DFT results

rhombohedral BaSb2Te4 (space group R-3m)
functional: HSEsol
ΔEf: -0.58 eV atom⁻¹

monoclinic ordered MgSiTe2.5S0.5 (space group P2)
functional: r²SCAN+rVV10
ΔEf: -0.43 eV atom⁻¹

monoclinic InSn3Sb (indium tin antimonide) (space group C2/m)
functional: DFT (r2SCAN)
ΔEf: -0.04 eV atom⁻¹

trigonal iron diselenide (space group P-3m1)
functional: r²SCAN+rVV10
ΔEf: -0.25 eV atom⁻¹
measured: FeSe2 (Pnnm): formation enthalpy = -109 kJ/mol (give or take 0.052, at 298 K)

tetragonal LiMgMn2Ge2 (lithium magnesium manganese germanide) (space group P4mm)
functional: DFT (r2SCAN)
ΔEf: -0.28 eV atom⁻¹

rhombohedral Ta-Mo-Fe compound Ta4Mo2Fe7 (space group R-3m)
functional: DFT (r2SCAN)
ΔEf: -0.07 eV atom⁻¹

rhombohedral Ga4AgP3Se2 (space group R3m)
functional: r²SCAN+rVV10
ΔEf: -0.41 eV atom⁻¹

rhombohedral Y-Ni-Hg-Zn compound YNiHgZn3 (space group R3m)
functional: DFT (r2SCAN)
ΔEf: -0.26 eV atom⁻¹

hexagonal Sc2Fe3Si (scandium iron silicide) (space group P63/mmc)
functional: DFT-PBEsol
ΔEf: -0.55 eV atom⁻¹

monoclinic Hf-Ti-Mn-Zn compound HfTi2Mn8Zn (space group Cm)
functional: DFT (r2SCAN)
ΔEf: -0.07 eV atom⁻¹

alpha-bismuth trioxide
functional: DFT (r2SCAN)
ΔEf: -1.21 eV atom⁻¹
measured: formation enthalpy = -574 kJ/mol (monoclinic, 298 K)

AgBi2GaO5 (space group P-1)
functional: r²SCAN+rVV10
ΔEf: -1.33 eV atom⁻¹